Simulation summary

Q: What does DFT-LDA give for permingeatite (Cu₃SbSe₄)?
A: The bulk modulus is 77 GPa.

Task: estimate the MS2 result for scheelite-type BaWO4 (I41/a).
Answer: bulk modulus 62 GPa
Experiment gives it a bulk modulus of 57 GPa (scheelite, powder x-ray diffraction under pressure).

Task: estimate the revPBE result for palladium hydride (PdH) (Fm3̄m, No. 225).
Answer: bulk modulus 164 GPa
In experiments on it, the bulk modulus is 159 GPa (X-ray diffraction to 100 GPa).

Q: What does RPA give for delafossite CoPdO2 (R-3m) (on the r2SCAN+U structure) (remark: Reuss's bound; only a stand-in for this quantity)?
A: The bulk modulus is 207 GPa.
Experimentally, CoPdO2 (R-3m) has a bulk modulus of 224 GPa (delafossite, 3rd-order Birch-Murnaghan fit, high-pressure XRD).

Task: estimate the PBE+D3, Reuss's bound, as under hydrostatic pressure result for CeRhAs (Pnma, No. 62).
Answer: bulk modulus 98 GPa
As measured, it has a bulk modulus of 70 GPa (250 K, synchrotron powder XRD in a diamond anvil cell to 2.5 GPa).

Task: estimate the vdW-DF-cx result for holmium phosphate (HoPO₄) (I4₁/amd, No. 141).
Answer: bulk modulus 155 GPa
In the lab, it shows a bulk modulus of 152 GPa (zircon, single crystal, 300 K, high-pressure single-crystal XRD).

Task: estimate the BEEF-vdW result for rock-salt CsH (Fm-3m).
Answer: bulk modulus 9 GPa
Experiment gives CsH (Fm-3m) a bulk modulus of 7.6 GPa (X-ray diffraction).

Q: What does LAK give for orthorhombic potassium cyanide (Pmmn, No. 59)?
A: The bulk modulus is 20 GPa.
As measured, KCN (cubic, Fm-3m) has a bulk modulus of 14.3 GPa (single crystal, 298 K, derived from single-crystal elastic constants).

Q: What does revTPSS give for fcc calcium (Fm3̄m, No. 225)?
A: The bulk modulus is 17 GPa.
When Ca (Fm-3m) is measured, the bulk modulus is 17.2 GPa (fcc, 298 K, annealed).

Q: What does vdW-DF-cx give for rock-salt SnTe (Fm-3m)?
A: The bulk modulus is 46 GPa.
Experiment gives SnTe (Fm-3m) a bulk modulus of 37.8 GPa (isotropic average of measured elastic constants).

Task: estimate the rev-vdW-DF2 result for aragonite-type strontium carbonate.
Answer: bulk modulus 63 GPa
Experiment gives it a bulk modulus of 58 GPa (strontianite, diamond-anvil direct volume measurement).

Task: estimate the LAK result for calcite-type cobalt carbonate.
Answer: bulk modulus 132 GPa
Experimentally, it has a bulk modulus of 125 GPa.

Q: What does r2SCAN+D3 give for antifluorite magnesium germanide?
A: The bulk modulus is 58 GPa.
Experimentally, Mg2Ge (Fm-3m) has a bulk modulus of 54.6 GPa (Voigt average from measured stiffnesses).

Q: What does PBE+D3, Reuss's bound, as under hydrostatic pressure give for chromium(III) oxychloride (CrOCl) (Pmmn, No. 59)?
A: The bulk modulus is 25 GPa.
As measured, it has a bulk modulus of 29 GPa (orthorhombic FeOCl-type layered ambient phase, single crystal, single-crystal x-ray diffraction in diamond anvil cell).

Q: What does r2SCAN, Reuss's bound at 300 K give for indium nitride (InN)?
A: The bulk modulus is 136 GPa.
When it is measured, the bulk modulus is 125 GPa (wurtzite, X-ray diffraction).

Task: estimate the HSE06 hybrid DFT result for europium iron garnet (Eu₃Fe₅O₁₂) (Ia3̄d, No. 230).
Answer: bulk modulus 159 GPa
Experiment gives it a bulk modulus of 155 GPa (garnet, single crystal, 298 K, from single-crystal stiffnesses).

Task: estimate the revPBE result for calcium magnesium orthosilicate olivine.
Answer: bulk modulus 92 GPa
When CaMgSiO4 (Pnma) is measured, the bulk modulus is 113 GPa (olivine, single crystal, 300 K, isothermal, K' fixed at 4, natural sample with minor Fe, high-pressure X-ray diffraction).

Q: What does vdW-DF3-opt2 give for half-Heusler ZrCoSb (F-43m)?
A: The bulk modulus is 142 GPa.
Measurements on it find a bulk modulus of 135 GPa.

Task: estimate the vdW-DF3-opt2 result for scheelite-type lead tungstate.
Answer: bulk modulus 74 GPa
Measurements on it find a bulk modulus of 64 GPa (scheelite type, high-pressure unit-cell compression).

Q: What does LAK, Reuss's bound, as under hydrostatic pressure give for α-As2Te3 (C2/m)?
A: The bulk modulus is 16 GPa.
Measurements on As2Te3 (C2/m) find a bulk modulus of 24 GPa (powder, high-pressure X-ray diffraction).

Task: estimate the r2SCAN+D3 result for strontium nitrate (Sr(NO₃)₂) (Pa3̄, No. 205).
Answer: bulk modulus 39 GPa
When it is measured, the bulk modulus is 33.66 GPa (293 K, from ultrasonic elastic constants).

Q: What does r2SCAN meta-GGA give for cubic sodium chlorate?
A: The bulk modulus is 31 GPa.
When NaClO3 (P213) is measured, the bulk modulus is 25.6 GPa (single crystal, 298 K, from single-crystal elastic constants).

Q: What does vdW-DF2 give for zinc oxide (ZnO)?
A: The bulk modulus is 116 GPa.
Experiment gives it a bulk modulus of 142.6 GPa (wurtzite, x-ray diffraction under pressure).

Task: estimate the AM05 result for nickel oxide (NiO) (Fm3̄m, No. 225).
Answer: bulk modulus 220 GPa
When it is measured, the bulk modulus is 199 GPa (bunsenite, 298 K, isothermal).